Calculated properties

r²SCAN run on Rh₆ZrHf (space group No. 123) finished: volume = 15.1 Å³ per atom
HSE run on La₂CuGeAl₆ (space group No. 99) finished: volume = 20.2 Å³ per atom
optPBE-vdW run on Sr₂CN₂F₂ (space group No. 164) finished: volume = 17.3 Å³ per atom
PET-MAD-S 1.6 (machine-learned potential) run on LaLuV2O8 (space group I-4m2) finished: volume = 13.9 Å³ per atom
PET-OMat-S (machine-learned potential) run on Zn₃Pd₃Mg₅Lu (space group No. 44) finished: volume = 17.6 Å³ per atom
GGA-PBEsol run on ZrNi2Cu (space group P4/mmm) finished: volume = 13.4 Å³ per atom
r2SCAN-L run on Sc₂SbAsO₆ (space group No. 160), under biaxial strain of -1.6% in the (101̄0) plane finished: volume = 14.4 Å³ per atom
r²SCAN run on B35 iron monogermanide, uniaxially strained by -1.2% along [11̄00] finished: volume = 14.7 Å³ per atom; vs experimental value: unstrained FeGe (P213): volume = 12.89 Å³/atom (diffraction)